First-principles data

Formula & Space group & System & Method & Cell volume per atom [Å³/atom] & measured \\
\hline
NiPt & #221 & - & EAM (force field) & 12.3 & - \\
HfSi7C8 & #156 & - & SevenNet-l3i5 (machine-learned potential) & 11.2 & - \\
TaNbC2 & #174 & - & PET-OMat-S (machine-learned potential) & 12.4 & - \\
Ca4SbI5 & I4/mmm & - & PET-OMAD-S+D3(BJ) (machine-learned potential) & 37.4 & - \\
α-WO3 & #129 & - & MACE-MPA-0 (machine-learned potential) & 14.5 & volume = 13.83 Å³/atom (diffraction) \\
OsSnS & #31 & - & GGA-PBE & 18.5 & - \\
V4Mn2Fe3O18 & #2 & - & PBE+U & 11.7 & - \\
InGa2P2Bi & #156 & - & PET-OMAD-S (machine-learned potential) & 25.4 & - \\
PbB2CGe & Ima2 & at 6 GPa & MACE-MPA-0 (machine-learned potential) & 14.3 & - \\
InAlPAs & #25 & at 1 GPa & PET-OMat-S+D3(BJ) (machine-learned potential) & 23.7 & - \\
Ge4SSe3 & #6 & - & LDA & 21.1 & - \\
MoSi2-type Au2Al & I4/mmm & at 4 GPa & GGA-PBEsol & 15.7 & - \\
PdNi & #187 & +0.75% biaxial strain in the (10-10) plane & CHGNet 0.3.0 (machine-learned potential) & 13.5 & - \\
WTiSi2 & #26 & -0.75% uniaxial strain along [010] & PET-OMat-S (machine-learned potential) & 14.4 & - \\
Ag2CuSn & Pmm2 & +1% biaxial strain in the (010) plane & PET-OMAD-S (machine-learned potential) & 16.9 & - \\
Sr2Y2CP2 & #187 & +1.5% uniaxial strain along [1-100] & GGA-PBEsol & 26.3 & - \\
Ti7C2N5 & #12 & C2/m order with 52% unlike pairs & GGA-PBEsol & 9.5 & - \\
BaPbZr2O6 & #25 & -3% biaxial strain in the (001) plane & GGA-PBEsol & 14.2 & - \\
Al2NP & #160 & - & MS2 & 15.1 & - \\
Mg3P2 & #224 & -0.75% biaxial strain in the (111) plane & GGA-PBE & 21.6 & unstrained Mg3P2 (Pn-3m): volume = 20.75 Å³/atom (diffraction) \\
CsCl-type RuSi & #221 & at 6 GPa & PW91 & 12.5 & - \\
AgTaO3 & Pm-3m & - & r²SCAN & 12.4 & AgTaO3 (R3c): volume = 12.10 Å³/atom (diffraction) \\
Pt3NiAl4 & #146 & +1% biaxial strain in the (0001) plane & PET-OMAD-S (machine-learned potential) & 14.0 & - \\
WNb3 & #123 & -0.8% biaxial strain in the (100) plane & PET-OMat-S (machine-learned potential) & 17.6 & - \\
Cd5MgTe6 & #12 & - & r²SCAN & 28.2 & - \\
K2IrMoO6 & P4/mmm & - & r²SCAN & 12.0 & - \\
WMo4As3P2 & #8 & +2% biaxial strain in the (010) plane & GGA-PBE & 16.0 & - \\
Rb6SbPTe8 & #38 & - & GGA-PBE & 44.7 & - \\
GaAl2PAs2 & P3m1 & +1% uniaxial strain along [0001] & SevenNet-l3i5 (machine-learned potential) & 22.7 & - \\
TaW & #65 & -4.5% uniaxial strain along [010] & GGA-PBEsol & 16.3 & - \\
LiMnOS & #160 & at 8 GPa & GGA-PBEsol & 10.2 & - \\
orthorhombic MgGeN2 & Pna21 & - & LDA & 11.5 & - \\